First-principles data

We ran PBEsol on HfO₈Si₂Zr [P2, monoclinic] and found that its ε(0) is 17.6.
When Cl incorporated on the F sublattice (Cl_{F}) in rock-salt lithium fluoride (1 in 27) is calculated with r2SCAN+D3(BJ), the substitution energy E_sub is 3.72 eV.
We ran PET-OMat-S (machine-learned potential) on Li₆S₃Sb₂Se₃ [P1, triclinic] and found that its transverse sound velocity v_t of the polycrystalline aggregate is 2.274 km/s and its Debye temperature derived from elastic moduli is 265.4 K.
When C substituting for N (next to 3 Ga and 1 In) in In3Ga2AlN6 [Cm] (1 in 18) is calculated with PBE (remark: doubtful: the moment doesn't fit the electron count, so bands are partly filled on this k-mesh), the calculated largest spacing between adjacent energy levels near the Fermi level is 0.305 eV and the calculated HOMO-LUMO energy gap ΔE_HL is 0.000 eV.
When CoFePt(100) [Imm2, orthorhombic] (5.3 Å film) is calculated with PBEsol, the net magnetic moment μ is 1.73 μB per atom.
We ran PBEsol on H₄Na₂Pt [I4/mmm, tetragonal] and found that its cell volume per atom is 12.8 Å3/atom. In experiments on it, the volume is 13.49 Å³/atom (diffraction).
We ran PBE on As incorporated on the Si sublattice (As_{Si}) (site 4 of 6) in GeSi₁₁ [P1, triclinic] (1 in 33) and found that its unit-cell edge length a is 5.487 Å, its unit cell dimension b is 6.734 Å, its c-axis lattice parameter is 7.797 Å, its average distance from the impurity site to the 4 nearest atoms is 2.451 Å and its ΔV/V (per-atom volumes) is 0.063 %.
When FeNiB2 [Pmc21] is calculated with PBEsol (remark: doubtful), the density of states within about 0.2 eV of the Fermi energy is 0.236 states/eV per atom.